Simulation summary

compound	symmetry	case	method	remark	result	measured
GaAl4P2As3	#160	-	r²SCAN	-	a-axis lattice constant 3.956 Å; lattice parameter c 48.46 Å	-
Ga2Al5As2Sb5	#160	-	r²SCAN	-	theoretical largest energy gap near the Fermi level 0.705 eV; theoretical highest occupied to lowest unoccupied eigenvalue gap 0.705 eV	-
SnGe4SiN8	#82	Al_Ge defect, 1 of 8 replaced	rVV10	-	total magnetic moment per cell 0.985 Bohr magnetons; max. atomic spin moment m_s 0.092 Bohr magnetons	-
Mo2S3Te	Pmc21	neutral Mo-on-Te antisite, 24-atom cell, from the pure elements	HSE06	doubtful: it includes the strain energy of another functional's geometry	energy of formation 3.76 eV	-
SrPtAgGa2	P4/nmm	(100) surface, 4.4 Å film	r2SCAN-L	-	DOS within ~0.2 eV of E_F 0.546 states/eV per atom	-
CrSi2-type niobium digermanide	-	Ge_Nb[0] defect, 27-atom supercell	vdW-DF3-opt1	-	DOS within ~0.4 eV of E_F 0.375 states/eV per atom	-
Cu3Au-type PtNi3	-	Na_Ni defect, 1 of 24 replaced	r2SCAN+rVV10	-	DOS within ~0.4 eV of E_F 1.080 states/eV per atom; spin polarisation in the vicinity of the Fermi level -70.99 %; total magnetic moment per cell 21.97 Bohr magnetons; max. atomic spin moment m_s 0.996 Bohr magnetons	-
delta-hafnium nitride	-	Au_Hf defect, 1 of 27 replaced	GGA-PBEsol	-	DOS within ~0.4 eV of E_F 0.266 states/eV per atom	-
RbSnCl3 (rubidium tin trichloride)	#11	(100) facet, d_slab = 22.0 Å	GGA-PBEsol	-	electron affinity (EA) 2.83 eV	-
NaCaCrH6	F-43m	neutral Ca vacancy, 36-atom cell, from the pure elements	LDA	doubtful: it includes the strain energy of another functional's geometry	energy of formation 5.45 eV	-
Ca3YAu4	#229	V_Ca[0] defect, 32-atom supercell	BEEF-vdW	-	DOS within ~0.4 eV of E_F 0.674 states/eV per atom	-
Ca3C3Cl2	#63	B_C defect (4-fold site), B doping level: 8.33%	HSE06	doubtful: a hybrid seldom loses a moment, so this one has probably kept a false state from its start	theoretical largest energy gap near the Fermi level 1.728 eV; theoretical highest occupied to lowest unoccupied eigenvalue gap 0.000 eV; total magnetic moment per cell 0.000 Bohr magnetons; max. atomic spin moment m_s 0.000 Bohr magnetons	-
eldfellite (NaFeS2O8)	-	Mn_Fe defect, 1 of 4 replaced	r2SCAN+rVV10	not the ground state; doubtful: it includes the strain energy of another functional's geometry	substitutional energy -0.92 eV	-
Al5B20C2N23	#1	far configuration	LDA	doubtful: the moment doesn't fit the electron count, so bands are partly filled on this k-mesh	total magnetic moment per cell 0.973 Bohr magnetons; max. atomic spin moment m_s 0.249 Bohr magnetons	-
Ni4AlGe	Pmc21	Tl substituting for Al, 1 in 4	rev-vdW-DF2	doubtful: it includes the strain energy of another functional's geometry	substitutional energy 2.75 eV	-
CoPSe (cobalt phosphoselenide)	#61	-	HSE06	-	mean atomic volume 14.6 Å^3/atom	-
K4MgCdSn2	P-6m2	(11-20) surface, 13.0 Å film	HSE12s	doubtful: the gap is so narrow that the bands may be crossed or inverted	theoretical band gap 0.13 eV	-
CdB2GeO6	#148	Be_B defect, 1 of 8 replaced	r²SCAN	-	substitutional energy 2.77 eV	-
2H-WTe2	P63/mmc	As substituting for W, 1 in 8	HSE06	doubtful	total magnetic moment per cell 0.000 Bohr magnetons; max. atomic spin moment m_s 0.351 Bohr magnetons	-
YBiSe	#129	-	GGA-PBEsol	doubtful: the k-mesh, or the interpolation on it, may be too coarse	DOS within ~0.4 eV of E_F 0.145 states/eV per atom	-
Ta5Mo2 (0001)	#166	d_slab = 13.0 Å	TM	doubtful: it includes the strain energy of another functional's geometry	surface formation energy 3.76 J m⁻²	-
Ga2AsBi	#122	-	PET-OMat-S (machine-learned potential)	-	C44 36.12 GPa; ν_VRH 0.238	-
BaSrMgS2I2	I4mm	-	N12	-	average electron effective mass 0.48 m₀	-
CaPb2O2Cl2	-	Sb substituting for Pb in a sheet, 1 in 10	r²SCAN	doubtful	electron affinity (EA) 3.14 eV	-
TaW2S3Se3	#8	two-dimensional structure, 2-layer-thick film	HSE06+D3(BJ)	-	theoretical band gap 0.00 eV	-
PbBiO2Cl	#11	-	GGA-PBEsol	doubtful: it relaxed to a cell whose proportions differ from the given one's by over 8%	theoretical largest energy gap near the Fermi level 1.967 eV; theoretical highest occupied to lowest unoccupied eigenvalue gap 1.967 eV	PbBiO2Cl (alloy, I4/mmm): band gap 2.55 eV (optical absorption edge)
Cd5S3Se2	Immm	-	GGA-PBEsol	-	formation enthalpy -0.52 eV/atom	-
ScRuNiZn (110)	#216	d_slab = 6.4 Å	GGA-PBEsol	-	work function Φ 4.25 eV	-
CsRbHgTe	F-43m	neutral Te-on-Hg antisite, 32-atom cell	DD-RSH-CAM	-	theoretical largest energy gap near the Fermi level 1.762 eV; total magnetic moment per cell 2 Bohr magnetons; max. atomic spin moment m_s 0.924 Bohr magnetons	-
Sr2Pd4P3	#119	-	r2SCAN+rVV10	-	mean atomic volume 18.8 Å^3/atom	-
Ca2V2O7 (calcium pyrovanadate)	#12	-	MS1	-	theoretical band gap 3.74 eV	Ca2V2O7 (P-1): band gap 2.67 eV (powder, UV-visible absorption edge)
zinc-blende magnesium telluride	-	As_Te defect, 1 of 16 replaced	LDA	doubtful: it includes the strain energy of another functional's geometry	substitutional energy 2.06 eV	-